Simulation summary

At the DFT (LDA) level, Pd(IO3)2 (space group Pbca) shows an enthalpy of formation of -0.6 eV/atom.
At the r2SCAN+D4 level, alpha-Sc shows a compression modulus of 58 GPa. In experiments on Sc (P63/mmc), the bulk modulus is 56.6 GPa (CRC Handbook value).
At the DFT (LDA) level, Na2MoO4 (space group Fd-3m, #227) shows a volume of 13 Å^3/atom. In experiments on it, the volume is 13.50 Å³/atom (298 K, diffraction).
At the DFT-HSE06 level, EuCdGeSe4 (space group Ama2, #40) shows a computed bandgap of 1.9 eV. Experiment gives EuCdGeSe4 (Ama2) a band gap of 2.25 eV.
According to DFT-r2SCAN, InCl3 (space group C2/m, #12) has an a-axis length of 6.482 angstrom, a cell parameter along the b axis of 11.216 angstrom, a unit cell dimension c of 6.529 angstrom and a β of 108.71 degrees. Experimentally, InCl3 (C2/m) has a = 6.415, b = 11.09, c = 6.292 Å (229.99 K, X-ray diffraction, on the paper's own axes).
At the PBE+D3 level, chrysoberyl (BeAl2O4) shows an a-axis length of 9.432 angstrom, a cell parameter along the b axis of 5.491 angstrom and a unit cell dimension c of 4.436 angstrom. In experiments on it, a = 9.415 Å (X-ray diffraction, on the paper's own axes).
According to DFT-r2SCAN, Ru2MnGe (space group Fm-3m) has an a-axis length of 5.972 angstrom. As measured, Ru2MnGe (Fm-3m) has a = 5.985 Å (powder).
According to BLYP, BaEr2ZnO5 (space group Pnma, #62) (remark: 4f levels left out) has a computed smallest direct band-gap energy E_g,dir of 3.15 eV.
At the RPBE level, LaRu4P12 (space group Im-3) shows a volume of 16 Å^3/atom.
According to optB86b-vdW, body-centered cubic V has an a-axis length of 2.972 angstrom. Experiment gives it a = 3.024 Å (bcc).
According to HSE06+D3, KYbSiS4 (space group P21) has a computed bandgap of 2.2 eV. As measured, KYbSiS4 (monoclinic) has a band gap of 2.34 eV (single crystal).
At the r2SCANh level, A15 V3Sn (space group Pm-3n) shows a computed bandgap of 0.2 eV. As measured, it has a band gap of 0 eV (a metal, no gap).
At the rev-vdW-DF2 level, alpha-VIr (space group Cmmm, #65) shows an a-axis length of 5.791 angstrom, a cell parameter along the b axis of 6.716 angstrom and a unit cell dimension c of 2.798 angstrom. When it is measured, a = 5.791, b = 6.756, c = 2.796 Å (diffraction, on the paper's own axes).
At the revPBE+D3 level, MnNi (space group P4/mmm) shows an a-axis length of 2.516 angstrom and a unit cell dimension c of 3.549 angstrom. In experiments on it, a = 2.61, c = 3.49 Å (diffraction).
At the optB88-vdW level, Cr3Ir (space group Pm-3n, #223) shows a volume of 13 Å^3/atom. Measurements on it find a volume of 12.85 Å³/atom (diffraction).
According to PBE0, Na2CdGe2Se6 (space group Cc, #9) has a computed smallest direct band-gap energy E_g,dir of 3.13 eV.